crystal & symmetry & measured & method & result \\
\hline
Na2PaIrO6 & C2/m & - & r²SCAN & formation enthalpy -2.21 eV atom⁻¹ \\
LaAg2TeO6 & P2_1/c & - & r²SCAN & density of electronic states at ε_F 0.21 per eV per atom \\
Ba2AuZn6Al & C2/m & - & r²SCAN & magnitude of C_Q(Al) 2.59 MHz; max. NQR freq. (Al) 0.776 MHz \\
Ca2CuZn3Al4 & P-4m2 & - & r²SCAN & C_abs/V of a small sphere in water (400–700 nm) 17 μm²/μm³; C_abs/V of a small sphere in water (700–1350 nm) 6.2 μm²/μm³ \\
VH2 & I4/mmm & - & r²SCAN & 3d orbital population per V atom (occupied states) 4.0; normalized first moment of the occupied V 3d projected density of states about E_F -2.42 eV; 1s orbital population per H atom (occupied states) 1.2; normalized first moment of the occupied H 1s projected density of states about E_F -6.78 eV \\
NaCaBiO3 & C2/c & - & r²SCAN & electron band mass 0.92 m₀ \\
Ag7BiF12 & R-3 & - & r²SCAN & formation enthalpy -1.41 eV atom⁻¹ \\
CaAuIn & Pnma & volume = 23.72 Å³/atom (diffraction) & r²SCAN & volume 23.9 Å3/atom \\
Li4PbPdO6 & C2 & - & r²SCAN & energy above hull (E_hull) 0.0 meV per atom; atomization energy per atom 4.04 eV atom⁻¹; mass per unit volume 6.03 g cm⁻³; formation energy E_f calculated with spin–orbit coupling (SOC) -1.497 eV atom⁻¹ \\
Cs2RhBr6 & Fm-3m & - & HSE & calculated E_g^dir 0.88 eV \\
Zr3PdPt2InAl2 & Amm2 & - & r²SCAN & partial DOS of Zr 4d states at E_F per eV and Zr atom 0.43; partial DOS of Pd 4d states at E_F per eV and Pd atom 0.066; partial DOS of Pt 5d states at E_F per eV and Pt atom 0.14; partial DOS of In 5s states at E_F per eV and In atom 0.016; partial DOS of In 5p states at E_F per eV and In atom 0.12; partial DOS of Al 3p states at E_F per eV and Al atom 0.11 \\
CoNi2Sn4 & R-3m & - & r²SCAN & average Bader volume of Co 14.2 Å^3; average Bader volume of Ni 14.7 Å^3; average Bader volume of Sn 21.3 Å^3 \\
CaAu4ZnIn2 & R-3m & - & r²SCAN & interband part of Im ε(ω) at a photon energy of 3 eV 6.7; interband part of Im ε(ω) at a photon energy of 5 eV 4.1 \\
La2Zr2O5Se2 & I4/mmm & - & r²SCAN & elastic tensor component C11 215 GPa; elastic tensor component C12 72.1 GPa; elastic tensor component C13 76.4 GPa; elastic tensor component C33 142 GPa; elastic tensor component C44 34.3 GPa; elastic tensor component C66 87.9 GPa \\
RbNaSeO4 & P6_3 & - & r2SCAN shifted to the HSE06 gap & ordinary refractive index at 589 nm 1.55; n_c(589 nm) 1.54 \\
EuHf(BO3)2 & R-3 & - & r²SCAN & electron density-of-states effective mass 1.9 m₀; effective DOS N_c (T = 300 K) 6.4e+19 per cm³; energy separation to the next conduction band of the same spin 0.37 eV; spin splitting between the conduction band edges 0.05 eV; spacing between the uppermost valence band and the next one of like spin 0.00 eV \\